First-principles data

Calculations on Cs2MgICl3 [Immm] with r2SCAN yield a mean nearest-neighbor distance d<sub>NN</sub>(I) of 2.876 angstrom.
Calculations on Sn3SeS5 [R3] with r2SCAN+D3(BJ) yield a hole effective mass m<sub>h</sub>* harmonically averaged over directions of 1.047 m_e.
Calculations on ordered BiSbS<sub>0.5</sub>Se<sub>0.5</sub>Te<sub>2</sub> [#8] with r2SCAN+D3(BJ) yield a hole effective mass m<sub>h</sub>* harmonically averaged over directions of 0.237 m_e, a highest zone-center phonon frequency of the computed cell of 220.3 cm^-1 and a mixing enthalpy with respect to Cm Sb<sub>4</sub>SSeTe<sub>4</sub> and Cm Bi<sub>4</sub>SSeTe<sub>4</sub> of -1.783 meV per atom.
With PBEsol+D3, we obtain for In4Ga2Sb5As [P3m1] a calculated energy gap of 0.0 eV.
With HSE06, we obtain for M'-type yttrium tantalate (biaxially strained by -1.5% in the (010) plane) a calculated energy gap of 5.7 eV. Experiment gives YTaO4 (P2/c) an optical gap of 5.1 eV (at an unstated temperature, from absorption and luminescence, on a powder).
Calculations on Ga2Al2P3Sb [C2] with r2SCAN+D3(BJ) (remark: doubtful: it includes the strain energy of another functional's geometry) yield a ΔE<sub>f</sub> of -0.5 eV/atom.
Calculations on WTi<sub>3</sub>N<sub>4</sub> [#35] with PET-OMat-S (machine-learned potential) yield a Voigt–Reuss–Hill shear modulus of 218.5 GPa, a polycrystalline Young's modulus (Hill) of 525.1 GPa, a Poisson's ratio (Voigt–Reuss–Hill average) of 0.202, a longitudinal sound velocity v<sub>l</sub> (polycrystalline) of 8.492 km/s, an aggregate shear-wave velocity V<sub>S</sub> of 5.191 km/s and a θ<sub>D</sub> from the mean sound velocity of 796.9 K.
With HSE06, we obtain for β-bismuth arsenate a volume per atom of 13 Å3/atom. As measured, it has a volume of 12.58 Å³/atom (diffraction).
Calculations on KSbO<sub>2</sub> [#15] with PBEsol+D3(BJ) (remark: doubtful: it includes the strain energy of another functional's geometry) yield a ΔE<sub>f</sub> of -1.7 eV/atom.
Calculations on NbTiMo<sub>4</sub> [#65] with HISS yield a volume per atom of 16 Å3/atom.
With PBEsol+DMFT, we obtain for Ru<sub>3</sub>Si [#225] (lattice fixed to that of Fe<sub>3</sub>Si) a calculated energy gap of 0.0 eV.
Calculations on InGa<sub>5</sub>PAs<sub>5</sub> [#25] with PBEsol (remark: without LO-TO splitting) yield a highest optical phonon frequency at Γ of 343 cm^-1.
Calculations on ordered Cd<sub>0.25</sub>Hg<sub>0.75</sub>Se<sub>0.5</sub>Te<sub>0.5</sub> [#35] with PBEsol yield a lowest Γ-point phonon frequency excluding acoustic modes (imaginary reported as negative) of 10.87 cm^-1.
Calculations on MgHgO2 [R-3m] with r2SCAN yield a hole effective mass m<sub>h</sub>* harmonically averaged over directions of 1.345 m_e.
Calculations on ordered Al<sub>0.4</sub>In<sub>0.2</sub>Ga<sub>0.4</sub>As [#8] with HSE06 yield a volume per atom of 24 Å3/atom.
Calculations on Ba<sub>3</sub>PtO<sub>4</sub> [#139] with HSE06 (remark: doubtful) yield an electron band mass of 0.73 m_e.
Calculations on wurtzite MgSe [P63mc] (+0.75% biaxial strain in the (11-20) plane) with M06-2X yield a calculated energy gap of 5.8 eV. Measurements on unstrained MgSe (zinc blende, F-43m) find a band gap of 4.05 eV (300 K).
Calculations on CsZnCdBO<sub>3</sub>Cl<sub>2</sub> [#146] with LDA yield an incompressibility of 34 GPa.
Calculations on Hg<sub>3</sub>Ga<sub>3</sub>SbAs<sub>2</sub>Te<sub>3</sub> [#8] with MACE-MPA-0 (machine-learned potential) yield a Voigt–Reuss–Hill shear modulus of 17.09 GPa, a polycrystalline Young's modulus (Hill) of 44.99 GPa, a highest zone-center phonon frequency of the computed cell of 204.4 cm^-1, a mixing enthalpy with respect to R3m HgGaSbTe and R3m HgGaAsTe of 0.800 meV per atom, a Poisson's ratio (Voigt–Reuss–Hill average) of 0.316 and a longitudinal sound velocity v<sub>l</sub> (polycrystalline) of 3.118 km/s.
Calculations on MoRu2RhAl2 [P4mm] with HSE06 yield a ΔE<sub>f</sub> of -0.7 eV/atom.
With MN15-L, we obtain for Na<sub>2</sub>InBiCl<sub>6</sub> [#146] an electron band mass of 1.13 m_e.
Calculations on LaAlOTe2 [Pca21] with HSE06 yield a calculated energy gap of 1.6 eV.
With r2SCAN+rVV10, we obtain for CaNiF<sub>6</sub> [#148] (ε_[1-100] = +1.5%, uniaxial) a strain energy of 0.215 meV per atom and a σ (uniaxial, tension positive) of 0.388 GPa.
Calculations on V<sub>3</sub>MoSi<sub>2</sub> [#42] with r2SCAN yield a total EPC strength λ of 0.822 and a mean free path of electrons at 300 K of 1.842 nm.